ordered CdS0.2Se0.2Te0.6 (space group R3m), ε_biax = +1.5% in the (0001) plane by HSE06 hybrid DFT => calculated minimum direct energy gap 1.057 eV, energy relative to the unstrained structure 2.940 meV per atom, mean in-plane normal stress in the tension-positive convention 1.129 GPa
Ga4AlBAs6 (space group P3m1), ε_biax = -1% in the (11-20) plane by HSE06 hybrid DFT => calculated minimum direct energy gap 0.681 eV, energy relative to the unstrained structure 2.493 meV per atom, mean in-plane normal stress in the tension-positive convention -1.847 GPa
GeTiO3 (space group P4mm), in the unit cell of GeZrO3 by LAK => calculated minimum direct energy gap 3.086 eV
H6InGaN2F6 (space group Cm) by HSE06@PBE => calculated minimum direct energy gap 6.782 eV
stannite-type Cu2ZnSnSe4 by LAK => calculated minimum direct energy gap 0.203 eV [experiment: Cu2ZnSnSe4 (I-4): band gap = 1.0 eV]
ordered Ag2HgSi0.5Ge0.5Se2Te2 (space group C2) by HSE06 hybrid DFT => calculated minimum direct energy gap 0.947 eV, directional harmonic mean hole mass ⟨1/mh*⟩⁻¹ 0.210 m_0
Li4H16As3PC4O12 (space group P1) by HSE06+D3(BJ) (remark: doubtful: the cell isn't fully relaxed) => calculated minimum direct energy gap 6.718 eV
InSiO3 (space group P-31m), under uniaxial strain of -3% in the [1-100] direction, other dimensions fixed by HSE06 hybrid DFT => calculated minimum direct energy gap 3.848 eV, directional harmonic mean hole mass ⟨1/mh*⟩⁻¹ 0.943 m_0, energy relative to the unstrained structure 10.68 meV per atom, σ (uniaxial, tension positive) -8.295 GPa